Simulation summary

formula	space group	system	theory	result	experiment
ordered In0.5Ga0.5S	I4/mcm	-	r2SCAN+rVV10	volume 22.8 Å³/atom	-
lithium metaborate	Pna2_1	-	r2SCAN	theoretical least direct gap 9.17 eV	LiBO2 (P21/c): optical gap = 7.56 eV (vacuum-UV transmission cutoff)
Fe2As2O7	P1	-	r2SCAN	density 3.75 g/cm³; energy above competing phases 73 meV/atom; cohesive energy 4.57 eV/atom	-
HfNiGe (hafnium nickel germanide)	Pnma	-	r2SCAN	shear modulus 94.5 GPa; Young's modulus 240 GPa	-
ordered CoTe0.5Se1.5	P2_1	-	r2SCAN	volume 18.2 Å³/atom	-
TiCrB2 (titanium chromium boride)	Pmc2_1	-	r2SCAN	formation energy -0.71 eV/atom	-
Mn4AsBr5	Cm	-	r2SCAN+U+rVV10	formation energy -0.90 eV/atom	-
KPtSe	P-6m2	-	r2SCAN	net magnetic moment 0.00 μB/atom	-
YCoGa2	Cmcm	-	r2SCAN	volume 17.1 Å³/atom	-
Ca2TiO4	P21	-	r2SCAN	net magnetic moment 0.00 μB/atom	-
CsCl-type MnZn	-	double counting: following, kelvin: 600	PBEsol+DMFT at 600 K, paramagnetic	paramagnet's gap by DMFT 0.0 eV; paramagnet's largest lasting local moment along one axis by DMFT 3.4 μB; largest instantaneous local moment along one axis by DMFT 3.57 μB	-
FeCrI2F2	I4_122	-	r2SCAN+U	largest atomic moment 3.38 μB; magnetisation 0.00 T; lead of parallel spins over the best other order -12 meV per magnetic atom	-
K2AuAsS4	P2_1/m	-	HSE06	theoretical least direct gap 1.78 eV	-
ZrTiCu intermetallic	I4mm	-	r2SCAN	density 6.52 g/cm³; energy above competing phases 16 meV/atom; cohesive energy 4.86 eV/atom; states at Fermi level 0.49 per eV per atom	-
K2MgCdBr6	P21/c	-	r2SCAN	net magnetic moment 0.00 μB/atom	-
CsLaO2 (cesium lanthanum oxide)	P-3m1	-	HSE06	theoretical least direct gap 3.01 eV	-